Computed values

Task: estimate the r²SCAN result for TlPd2Li (I4/mmm, tetragonal).
Answer: volume per atom 16.1 Å3/atom

Q: What does GGA-PBE give for LiB2F7 (P21, monoclinic)?
A: The volume per atom is 13.3 Å3/atom.

Task: estimate the r2SCAN+rVV10 result for gadolinium oxybromide (GdOBr) (P4/nmm, tetragonal).
Answer: volume per atom 20.3 Å3/atom

Q: What does r²SCAN give for Al3Ti5 (I4/mmm, tetragonal)?
A: The volume per atom is 16.3 Å3/atom.

Q: What does HSE06+D3 give for bismuth telluroiodide (BiTeI) (P3m1, trigonal)?
A: The volume per atom is 35.6 Å3/atom.

Q: What does r²SCAN give for AlAuBa2Si2 (P-6m2, hexagonal)?
A: The volume per atom is 27.8 Å3/atom.

Task: estimate the HSE result for M-fergusonite lutetium niobate.
Answer: volume per atom 11.9 Å3/atom

Q: What does r²SCAN give for AgBiSeCl2 (Cmcm)?
A: The volume per atom is 25.8 Å3/atom.

Task: estimate the r²SCAN result for Nb7Zr5N3 (P4/mmm, tetragonal).
Answer: volume per atom 16.3 Å3/atom

Task: estimate the GGA-PBE result for hexagonal Sc3In (P63/mmc).
Answer: volume per atom 23.3 Å3/atom
Experiment gives it a volume of 23.13 Å³/atom (diffraction).

Q: What does r²SCAN give for Mn4LuSi2 (Cmmm, orthorhombic)?
A: The volume per atom is 15.1 Å3/atom.

Task: estimate the r2SCAN+rVV10 result for Sc2SeS2 (Immm, orthorhombic).
Answer: volume per atom 22.5 Å3/atom

Q: What does r2SCAN+U give for BaFeP2O8 (C2/m, monoclinic)?
A: The volume per atom is 13.5 Å3/atom.

Task: estimate the r²SCAN result for Co3Th7 (P63mc, hexagonal).
Answer: volume per atom 25.3 Å3/atom
Experiment gives it a volume of 25.82 Å³/atom (diffraction).

Q: What does r²SCAN give for Ni4UC2 (P21/c, monoclinic)?
A: The volume per atom is 10.6 Å3/atom.

Q: What does r²SCAN give for Fe2CdF6 (C2/c, monoclinic)?
A: The volume per atom is 11.5 Å3/atom.

Q: What does r2SCAN+U give for TcVPb2O6 (Cc, monoclinic)?
A: The volume per atom is 13.6 Å3/atom.

Q: What does r2SCAN+rVV10 give for Ac2AgO4 (I4/mmm, tetragonal)?
A: The volume per atom is 16.0 Å3/atom.

Q: What does r²SCAN give for PbTiF6 (R-3m)?
A: The volume per atom is 13.2 Å3/atom.

Task: estimate the r2SCAN+U result for TcCoO4 (C2/m, monoclinic).
Answer: volume per atom 10.4 Å3/atom

Q: What does r2SCAN+rVV10 give for Zn2NI (Pnma)?
A: The volume per atom is 19.5 Å3/atom.

Q: What does r²SCAN give for ZnPt5P (P4/mmm, tetragonal)?
A: The volume per atom is 15.0 Å3/atom.

Task: estimate the r²SCAN result for metaboric acid (HBO2) (Cc, monoclinic).
Answer: volume per atom 6.9 Å3/atom
Experimentally, HBO2 (P21/c) has a volume of 8.88 Å³/atom (diffraction).

Q: What does r2SCANh give for AgBaO2Br (Cmcm, orthorhombic)?
A: The volume per atom is 23.1 Å3/atom.